Calculated properties

PET-OMat-S (machine-learned potential) run on tetragonal La₃Sc₂In₂N₇ (#139) finished: energy of formation = -0.94 eV/atom
PBEsol run on CdI3 (C2), +0.8% biaxial strain in the (100) plane (remark: doubtful) finished: mean electron mass = 0.68 m_e
r2SCAN run on hexagonal MgCdZnSe₃ (#186), at a pressure of 6 GPa finished: volume = 23.7 Å³/atom
rVV10 run on C26H10F4S4 (P21/c), at 1 GPa (remark: without LO-TO splitting) finished: top optical phonon = 3162 cm-1
PBEsol run on orthorhombic In₃Ga₅Sb₅As₃ (#25), biaxial ε_∥ = +1.5%, (100) plane finished: volume = 29.0 Å³/atom
HSE06 run on monoclinic Y₂Bi₄O₉ (#12) finished: calculated band gap = 1.98 eV
GLLB-SC run on orthorhombic tetraiodomethane (CI₄) (#43) finished: calculated smallest direct gap = 1.953 eV
HSE06 run on orthorhombic Mn₃Sn₂ (#62), [100]–[010] shear strain: +1.8% finished: density of states within about 0.4 eV of the Fermi level = 0.346 states/eV per atom, spin polarisation near the Fermi level = -10.17 %, largest spin moment on one atom = 4.370 μB; vs lab value: unstrained Mn3Sn2 (Pnma): ordered moment 2.3 μB (powder, for Mn, neutron diffraction at low temperature)
r2SCAN+SOC run on tetragonal LaIr₂Zn₂ (#139), [100]–[001] shear strain: +5.4% finished: calculated band gap = 0.00 eV
PBEsol run on monoclinic Sn₅Se₅S (#8) finished: density of states within about 0.4 eV of the Fermi level = 0.394 states/eV per atom
r2SCAN run on Ti3Pt3Ge2Si (Imm2), -1.6% biaxial strain in the (001) plane finished: longest distance from Pt to its first shell of neighbours = 2.600 Å, strain normal to the (001) plane = 1.984 %
OFR2 run on orthorhombic Zr₂ScRh₃ (#71) (remark: doubtful: it includes the strain energy of another functional's geometry) finished: energy of formation = -0.84 eV/atom